Computed values

We ran DFT-PBEsol on Cu3O2 (R-3m) and found that its volume is 12 Å³ per atom. We ran DFT (r2SCAN) on Nb3TiC2Sn2 (P3m1) and found that its volume is 16 Å³ per atom. We ran MACE-MPA-0+D3(BJ) (machine-learned potential) on C6NH6Br3 (P21/m) (-3% biaxial strain in the (001) plane) and found that its volume is 14 Å³ per atom. Experiment gives unstrained C6NH6Br3 (P21/m) a volume of 14.00 Å³/atom (133 K, diffraction). We ran r²SCAN+D3(BJ) on monoclinic B2Br3I3 (Pm, No. 6) (at 2 GPa) and found that its volume is 30 Å³ per atom. When monoclinic C7H3F2N (P21/m, No. 11) (at 2 GPa) is calculated with rVV10, the volume is 10 Å³ per atom. Measurements on C7H3F2N (P21/m) at ambient pressure find a volume of 11.80 Å³/atom (172 K, diffraction). We ran r²SCAN+rVV10 on Ni2AuCuIn8 (P422) and found that its volume is 19 Å³ per atom. When rhombohedral Rb2MoWCl12 (R-3m, No. 166) (+3% biaxial strain in the (0001) plane) is calculated with DFT-PBEsol, the volume is 29 Å³ per atom. When orthorhombic ZrNiSi3 (Cmmm, No. 65) is calculated with DFT-PBEsol, the volume is 15 Å³ per atom.